First-principles data

formula & space group & case & theory & volume per atom [A^3/atom] & observed \\
\hline
MgNbPd6 & P4/mmm, no. 123 & - & PET-OMAD-S (machine-learned potential) & 14.9 & - \\
PoS2 & P-1, no. 2 & - & HSE06+D3(BJ) & 25.0 & - \\
ordered Sc0.5Ga0.5N & Cmmm, no. 65 & - & DFT (r2SCAN) & 10.6 & - \\
TaNb2Au6 & R-3m, no. 166 & under 8 GPa & OFR2 & 16.3 & - \\
In2B2AsBi3 & C2 & - & DFT (r2SCAN) & 26.0 & - \\
MgZrTiO5 & Cmc21, no. 36 & under 8 GPa & PET-OMat-S+D3(BJ) (machine-learned potential) & 11.9 & - \\
Ga4P3As & P3m1 & +1% biaxial strain in the (11-20) plane & DFT (PBEsol) & 21.0 & - \\
K2BaCd2O4 & C2/m & - & MACE-MPA-0+D3(BJ) (machine-learned potential) & 20.3 & - \\
BaSrSn & P4/nmm & - & DFT (PBEsol) & 40.6 & - \\
cubic perovskite CaSnO3 & Pm-3m & - & hybrid DFT (HSE06) & 13.0 & volume 10.97 Å³/atom (diffraction) \\
CuAu2In4 & R-3m & - & DFT (r2SCAN) & 21.8 & - \\
ordered LaAlSe0.5S1.5 & Pm, no. 6 & - & DFT (PBEsol) & 21.4 & - \\
HfS3 & P21/m, no. 11 & -4.5% uniaxial deformation along [010] & rev-vdW-DF2 & 19.9 & - \\
LiAsCO & Cmcm & - & rVV10 & 18.2 & - \\
Zr4NiCu & Cmmm & - & MACE-MPA-0 (machine-learned potential) & 19.1 & - \\
Hf2Si & I4/mcm, no. 140 & - & DFT (r2SCAN) & 18.5 & - \\
W4NiGaC2 & P-6m2 & - & DFT (PBEsol) & 12.7 & - \\
beta-BeO & - & - & PBEsol+D3 & 7.2 & volume 6.97 Å³/atom (diffraction) \\
4H hexagonal Ag & - & (0001) in-plane biaxial strain of +1% & optB88-vdW & 17.8 & unstrained Ag (P63/mmc): volume 18.04 Å³/atom (diffraction) \\
Ag2InGaSSe3 & P1 & - & PET-OMAD-S (machine-learned potential) & 24.8 & - \\
Zr2TiAg3Zn3In3 & Cmm2 & - & MACE-MPA-0 (machine-learned potential) & 18.7 & - \\
La4CdNiO4 & Cmmm & - & PET-OMat-S (machine-learned potential) & 22.0 & - \\
Rb2NaNbO4 & I-42m, no. 121 & - & sX-LDA & 19.5 & - \\
Zr2ZnAl3 & R-3m, no. 166 & - & r²SCAN+SOC & 17.3 & - \\
ordered Al0.75In0.25Se & Pm-3m, no. 221 & - & optB88-vdW & 23.2 & - \\
LaAu2ZnCd & F222, no. 22 & - & MACE-MPA-0 (machine-learned potential) & 22.6 & - \\
ordered Al0.75Ga0.25P0.5As0.5 & Amm2, no. 38 & +1.6% uniaxial deformation along [100] & PET-OMAD-S (machine-learned potential) & 21.7 & - \\
CdIr2Sn2 & P-3m1, no. 164 & - & HISS & 19.0 & - \\
ZrGe2O6 & P-31m, no. 162 & - & OFR2 & 10.5 & - \\
Sr5Sb2OTe & P4/mmm & - & SevenNet-0 (machine-learned potential) & 32.9 & - \\
KRb2Cu3As2 & R-3m, no. 166 & - & HISS & 27.3 & - \\
CaPtAs2O8 & C2/m, no. 12 & (001) in-plane biaxial strain of +1% & PET-MAD-S 1.6 (machine-learned potential) & 13.1 & - \\